Computed values

formula	space group	case	theory	remark	result	measured
ZrTe$_2$ (zirconium(IV) telluride)	P-3m1	under biaxial strain of +1.5% in the (0001) plane	optB88-vdW	without LO-TO splitting	top zone-centre optical mode 203 cm-1	-
C3 Nb1 Ta1 W1	P3m1	[0001] axis strained uniaxially by -2.25%	WC	-	calculated E$_{gap}$ 0.00 eV	-
C2 Hf2 N1 Zr1	P3m1	-	AM05	-	density of electronic states g(E) within roughly 0.2 eV on either side of the Fermi level 0.166 states/eV per atom	-
As1 Ca3 Sb1	Pm-3m	[110] axis strained uniaxially by +2.4%	DFT-PBEsol	-	strain energy per atom 2.738 meV per atom; applied uniaxial stress (σ > 0 for tension) 1.182 GPa	-
ordered In$_{0.5}$Al$_{0.5}$N	P3m1	[0001] axis strained uniaxially by -1%	DFT-PBE	-	frequency of the lowest Γ-point optical mode (negative values denote imaginary frequencies) 144.1 cm-1	-
WC-type tantalum(III) nitride	-	under an applied pressure of 9 GPa	PET-OMat-S (machine-learned potential)	-	volume per atom 10.7 Å^3/atom	TaN (P-6m2) at ambient pressure: volume 10.78 Å³/atom (diffraction)
monoclinic lanthanum orthoborate	-	[001] axis strained uniaxially by +1%	PBE+D3	-	volume per atom 12.9 Å^3/atom	unstrained LaBO3 (P21/m): volume 12.86 Å³/atom (diffraction)
ordered Ta$_{0.5}$Nb$_{0.5}$C	C2	-	MS2	-	density of electronic states g(E) within roughly 0.4 eV on either side of the Fermi level 0.327 states/eV per atom	-
ordered Sn$_{0.5}$Ge$_{0.5}$O$_2$	I-4m2	[001] axis strained uniaxially by +2.4%	GW (G0W0@PBE)	-	calculated E$_{gap}$ 2.37 eV	-
cubic calcium zirconium trioxide	-	-	DFT-PBEsol	doubtful	harmonic average of the effective mass of holes over crystal directions 1.252 mₑ	-
WO3	Pm-3m	+2.4% biaxial strain in the (001) plane	PET-OMat-S (machine-learned potential)	-	volume per atom 15.0 Å^3/atom	unstrained WO3 (P21/c): volume 13.24 Å³/atom (diffraction)
1T-platinum disulphide	-	(0001) biaxial strain, ε$_∥$ = -3.6%, ε$_⊥$ = 0	DFT-r2SCAN	-	calculated E$_{gap}$ 0.41 eV	unstrained PtS2 (P-3m1): band gap 0.7 eV (powder, quoted from Hulliger)
Hf1 Nb2 Si5 Ta2	R3m	-	DFT-r2SCAN	-	theoretical density 8.295 g/cm3; mean NN distance 2.568 Å; lattice parameter a 3.658 Å; cell length c 44.91 Å; average nearest-neighbor distance at the 6-coordinate Si site 2.590 Å	-
As2 Mg3 P2 Sb2	Cmm2	[010] axis strained by +1%, remaining dimensions unchanged	revTPSS	-	density of electronic states g(E) within roughly 0.2 eV on either side of the Fermi level 0.245 states/eV per atom	-
O3 P4 Si3 Y2	P-42$_1$m	-	DFT-PBE	-	theoretical density 3.256 g/cm3; mean NN distance 2.016 Å; lattice parameter a 9.130 Å; cell length c 5.310 Å; average nearest-neighbor distance at the 2-coordinate P site 2.216 Å	-
Ga1 In1 N1 Sb1	R3m	[0001] axis strained uniaxially by -0.8%	PET-OMat-S (machine-learned potential)	-	volume per atom 22.3 Å^3/atom	-
alpha-quartz silicon(IV) oxide	P3$_2$21	under biaxial strain of +2.4% in the (0001) plane	DFT-r2SCAN	-	volume per atom 13.2 Å^3/atom	unstrained SiO2 (P3121): volume 12.58 Å³/atom (diffraction)
Li2 Se4 Sn1 Zn1	I-4	-	GLLB-SC	-	harmonic average of the effective mass of holes over crystal directions 0.507 mₑ	-
Ni2 O4 Pd1 Pt1	C2/m	under biaxial strain of -1.2% in the (100) plane	DFT-PBE	-	density of electronic states g(E) within roughly 0.2 eV on either side of the Fermi level 0.658 states/eV per atom	-
ordered In$_{0.5}$Ga$_{0.5}$Te	P-6m2	-	PBE+D3(BJ)	-	VRH shear modulus G 14.80 GPa; isotropic Young's modulus in the Voigt–Reuss–Hill (VRH) scheme 36.95 GPa; elastic stiffness constant C$_{11}$ 59.58 GPa; elastic stiffness constant C$_{12}$ 17.29 GPa; elastic stiffness constant C$_{13}$ 10.16 GPa; elastic stiffness constant C$_{33}$ 35.11 GPa	-
Ba3 Cr2 O9 Ti1	P6$_3$/mmc	-	PBE+U	-	lattice parameter a 5.704 Å; cell length c 13.98 Å	-
Ti2TaVS8	Cmm2	+1% biaxial strain in the (100) plane	DFT-PBEsol	-	net magnetization 0.11 μB per atom	-
TiPbCSn	Pmm2	on the lattice of TiMoCSn	DFT-PBEsol	-	net magnetization 0.27 μB per atom	-
Mn2BiI	P3m1	-	RPBE	-	volume per atom 28.4 Å^3/atom	-